First-principles data

## tetragonal BaLaMn2S5 (P4/mmm, No. 123), iodine on the sulfur site (site 2 of 2), 1 in every 20 substituted
r2SCAN+rVV10 results
remark: not the ground state; doubtful
density of states within about 0.4 eV of the Fermi energy: 0.124 states/eV per atom

## ScTi2Ni3 (P4/mmm)
optB88-vdW results
density of states within about 0.4 eV of the Fermi energy: 1.094 states/eV per atom

## tetragonal WPd7 (I4/mmm, No. 139), copper on the palladium site (next to 8 Pd and 4 W), Cu doping level: 3.57%
AM05 results
density of states within about 0.4 eV of the Fermi energy: 0.869 states/eV per atom

## hexagonal ScOsGe (P-62m, No. 189)
r2SCAN results
density of states within about 0.4 eV of the Fermi energy: 0.249 states/eV per atom

## monoclinic HfSi (C2/c, No. 15)
PBEsol results
mean atomic volume: 17 Å³ per atom
expt.: HfSi (Pnma): volume 16.97 Å³/atom (diffraction)

## CdHg3ZnTe5 (R3m), (11-20) surface, 6.8 Å film
BEEF-vdW results
valence band maximum below the vacuum level: 5.3 eV

## tetragonal SrRuO3 (I4/mcm, No. 140), lutetium on the ruthenium site, 1 in every 8 substituted
HSE06 results
net spin magnetisation per cell: 15 Bohr magnetons
largest local magnetic moment (spin contribution): 1.605 Bohr magnetons

## Mg3CdHf4Pt6 (Pm)
PBEsol results
remark: doubtful: it relaxed to a cell whose proportions differ from the given one's by over 8%
ΔEf: -0.8 eV per atom